DFT results

Crystal, Symmetry, Functional, Result, measured
rhombohedral Cs3Tl3As2, R-3m, r2SCAN+rVV10, cell volume per atom 37 Å³ per atom, -
PtSc6Cl10, P-1, r2SCAN+rVV10, theoretical density 3.38 g/cm3; ΔE vs. competing phases 113 meV atom⁻¹; cohesive energy (E_coh) 4.68 eV/atom, -
tetragonal K3Ba2Bi2H, I-4m2, HSE06, theoretical E_gap 0.9 eV, -
tetragonal HgIn, P4/mmm, r²SCAN, cell volume per atom 26 Å³ per atom, HgIn (R-3m): volume 24.25 Å³/atom (diffraction)